DFT results

ordered Cd0.5Hg0.5S0.5Te0.5 (space group P3m1, #156), neutral Cd on the Te site (Cd_Te) (site 3 of 3), 36-atom supercell | PBEsol+D3(BJ) | total spin moment ms of the cell 0.000 μB | largest local magnetic moment (spin contribution) 0.000 μB
V4Rh (space group C2/m) | PBEsol | incompressibility 226 GPa
CaNi4O8 (space group R-3m), Si substituting for O (site 1 of 2), 1 in 16 | r²SCAN | a-axis length 5.672 Å | c 16.22 Å
SrBi2O4 (space group R-3m), Sn substituting for Bi, 1 in 8 | r²SCAN+D3(BJ) (remark: doubtful: the moment doesn't fit the electron count, so bands are partly filled on this k-mesh) | total spin moment ms of the cell 0.556 μB | largest local magnetic moment (spin contribution) 0.044 μB
Ge2SSe (space group P3m1), neutral S-on-Se antisite (site 1 of 3), 48-atom cell | HSE06 | calculated largest energy gap near the Fermi level 0.374 eV | calculated HOMO-LUMO gap 0.374 eV; vs lab value: undoped Ge2SSe (alloy, Pnma): band gap = 1.38 eV (polarised absorption and photoreflectance)
Al2Ni (100) surface (space group I4/mmm, #139), 10.0 Å thick film | HSE03 | N(E) within ~0.2 eV of EF 0.466 states/eV per atom
C4HfW3 (010) surface (space group C2/m, #12), 4.7 Å thick film | HSE06 (remark: doubtful: it includes the strain energy of another functional's geometry) | surface energy 3.1 J m-2
TaIrAl (space group P-62m), (10-10) surface, 6.4 Å film | HSE06 | work function Φ 4.5 eV